Task: estimate the r2SCAN+rVV10 result for Ti5Ni3 (space group P4/mmm) (remark: the magnetic order is undecided).
Answer: magnetic moment 0.00 μB/atom

Task: estimate the r2SCAN meta-GGA result for ScV2Ga4 (space group I4/mmm).
Answer: magnetic moment 0.00 μB/atom

Q: What does r2SCAN+rVV10 give for the (110) chalcopyrite CdSiSb2 surface?
A: The surface energy γ is 0.62 J/m^2.

Task: estimate the r2SCAN meta-GGA result for Al2(CN2)3 (space group R-3c).
Answer: computed electronic band gap 3.41 eV

Q: What does r2SCAN meta-GGA give for Ce2PbH2 (space group I4/mmm)?
A: The shear modulus is 28 GPa and the modulus of elasticity is 71 GPa.

Q: What does r2SCAN meta-GGA give for Na3TlF6 (space group P21/c)?
A: The ΔH_f is -2.61 eV/atom.

Task: estimate the r2SCAN meta-GGA result for ThAl3 (space group P63/mmc).
Answer: volume per atom 21.2 Å3/atom

Task: estimate the r2SCAN meta-GGA result for zinc aluminate spinel (space group Fd-3m).
Answer: shear modulus 110 GPa and modulus of elasticity 282 GPa
In the lab, ZnAl2O4 (Fd-3m) shows a shear modulus of 95.1 GPa (gahnite, Voigt-Reuss-Hill average, Brillouin scattering) and a Young's modulus of 230 GPa (ceramic).

Q: What does diffusion Monte Carlo on cohesion (with LDA's fixed nodes, against r2SCAN+rVV10) give for Ba2Mg3H10 (space group C2/m)?
A: The diffusion Monte Carlo correction to the cohesive energy is -0.10 eV/atom.

Q: What does HSE06 hybrid DFT give for LiLa2NbO6 (space group P21/c)?
A: The Young's modulus E from the HSE06 hybrid functional is 142 GPa, the shear modulus is 56 GPa, the K is 102.9 GPa and the minimum shear modulus is 32.5 GPa.

Task: estimate the r2SCAN meta-GGA result for CaPt2Si2 (space group P4/nmm).
Answer: magnetic moment 0.00 μB/atom

Q: What does an optimally tuned hybrid (PBE-based) give for monoclinic trizinc diborate?
A: The tuned percentage of short-range HF exchange is 33.4 % and the spatial spread of the Wannier orbital on which the hybrid functional is tuned is 0.86 Å².

Task: estimate the r2SCAN meta-GGA result for scandium sesquitelluride (space group Fddd) (without spin polarization).
Answer: volume per atom 30.4 Å3/atom
In the lab, Sc2Te3 (Fddd) shows a volume of 29.41 Å³/atom (298 K, diffraction).

Q: What does r2SCAN meta-GGA give for LaCrAsO (space group P4/nmm)?
A: The site magnetic moment (max.) is 3.09 μ_B, the saturation magnetization is 0.00 T, the modulus of the electron spin polarization P(E_F) is 0.00 % and the magnetic energy difference ΔE = E_other − E_FM (lowest-energy other order) is -171 meV per magnetic atom.
In the lab, LaCrAsO (P4/nmm) shows an ordered moment of 1.57 μB (ZrCuSiAs-type tetragonal, for Cr, 300 K, powder neutron diffraction).

Q: What does r2SCAN+U give for CaMn2O4 (space group Pbcm)?
A: The magnetic moment is 0.00 μB/atom.

Task: estimate the r2SCAN+DMFT at 600 K with a fixed double counting, paramagnetic result for ZrCoSi (space group Pnma) (double counting: fixed, kelvin: 600).
Answer: E_g (DMFT, paramagnetic) 0.0 eV and largest long-time local moment (z component, paramagnetic DMFT) 0.16 μ_B